With HISS+SOC, we obtain for Rb2CdSbH (010) (P21/m) (7.1 Å slab) an ionization energy of 3.18 eV.
Calculations on Ti2CrIr (Fm-3m) with DFT-PBEsol yield a lattice constant a of 6.058 Å, a density of 10.16 g/cm³, a mean distance to the nearest neighbour of 2.623 Å and a mean distance from Cr to its 8 nearest neighbours of 2.623 Å.
With DFT-r2SCAN, we obtain for Hf4Mn2Fe5Co (C2/m) (remark: doubtful) a volume of 14.6 Å³/atom.
Calculations on a Co_Rh center (site 1 of 3) in Sc2Ir3Rh3B4 (P2/m) (substitution level 1/6) with DFT-PBEsol yield a lattice constant a of 5.282 Å, a lattice constant b of 3.036 Å, a lattice constant c of 9.240 Å, a mean distance from the doped site to its 4 nearest neighbours of 2.062 Å and a change in volume per atom of -1.580 %.
Calculations on ordered In0.5Al0.5As0.625P0.125Sb0.25 (P1) with DFT-PBEsol yield a longitudinal speed of sound in a polycrystal of 4.582 km/s, a transverse speed of sound in a polycrystal of 2.523 km/s and an elastic Debye temperature of 281.3 K.
Calculations on HfTa4Si3 (I4/mcm) with DFT-HSE06 (remark: doubtful: it includes the strain energy of another functional's geometry) yield an energy of formation of -0.61 eV/atom.
Calculations on an Au_Pd^{0} center in Pd2Au5Zn (Pbam) (simulation box of 32 atoms) with DFT-r2SCAN yield a density of states within about 0.4 eV of the Fermi level of 0.251 states/eV per atom.
With DFT-r2SCAN, we obtain for a neutral Os vacancy in Li4OsH6 (R-3c) (44-atom cell) a mean outward shift of the defect site's first shell of neighbours of 0.245 Å and a largest shift of a host atom of 0.329 Å.
Calculations on a V_Pt^{0} center in PtSnS (Pca21) (simulation box of 24 atoms) with DD-RSH-CAM yield a computed gap between filled and empty levels of 0.139 eV.
Calculations on KZnP (P63/mmc) with PBEsol+D3(BJ) yield an energy of formation of -0.41 eV/atom.
With r2SCAN+rVV10, we obtain for a free-standing 2D crystal of alpha-germanium(II) sulfide (4 layers thick) an electron affinity of 3.57 eV. Experiment gives GeS (Pnma) an electron affinity of 4.11 eV (photoemission ionisation energy minus band gap).
With HISS, we obtain for MgAg2GeSe4 (100) (I-4) (11.9 Å slab) a computed smallest direct gap of 2.148 eV.
With DFT-HSE06, we obtain for a V_Au^{0} center in Pd2Au2AgCu2 (C2/m) (relative to the pure elements, supercell of 28 atoms) (remark: doubtful: it includes the strain energy of another functional's geometry) a defect formation energy of 1.20 eV.
With LC-ωPBE, we obtain for a V_Ca^{0} center in CaGeP2O8 (C2/c) (simulation box of 48 atoms) a computed widest gap near the Fermi level of 6.308 eV, a computed gap between filled and empty levels of 5.517 eV, a net spin moment of the cell of 2 μB and a largest spin moment on one atom of 0.600 μB.
Calculations on a V_Mo^{0} center in Ti3WMo2B4 (Amm2) (relative to the pure elements, supercell of 30 atoms) with SevenNet-0 (machine-learned potential) yield a defect formation energy of 2.88 eV.
Calculations on Hf2Ni2Au (100) (P4/mbm) (3.5 Å slab) with DFT-PBEsol yield a density of states within about 0.2 eV of the Fermi level of 0.820 states/eV per atom.
With DFT-PBEsol, we obtain for Ag4CuS2 (0001) (R-3m) (14.2 Å slab) a surface energy of 0.19 J/m2.
Calculations on Ti3TaSn2 (10-10) (P-3m1) (4.0 Å slab) with vdW-DF-C09 yield a density of states within about 0.2 eV of the Fermi level of 1.615 states/eV per atom.
With DFT-HSE06, we obtain for a Cl_F center (3-fold site) in Rb3LuF6 (C2/m) (substitution level 1/18) a substitution energy of 1.89 eV.
Calculations on a v_W^{0} center in Ta2W2VC5 (I4/mmm) (relative to the pure elements, supercell of 50 atoms) with BEEF-vdW (remark: doubtful: it includes the strain energy of another functional's geometry) yield a defect formation energy of 1.11 eV.
Calculations on Ca2Cu2Sn (100) (C2/c) (14.1 Å slab) with DFT-r2SCAN yield a surface energy of 0.91 J/m2.
With SevenNet-0 (machine-learned potential), we obtain for FeRhS4 (P21/c) a volume of 14.6 Å³/atom.
Calculations on a V_Ag^{0} center (site 2 of 4) in Ag8Al3 (C2/m) (supercell of 33 atoms, under aluminum-rich conditions) with r2SCAN+SOC (remark: doubtful: it includes the strain energy of another functional's geometry) yield a defect formation energy of 0.69 eV.
With MACE-MPA-0 (machine-learned potential), we obtain for Co substituting for Ni (9-fold site) in Hf2TiPt2Ni2As4 (Pm) (1 in 6) a substitution energy of -0.02 eV.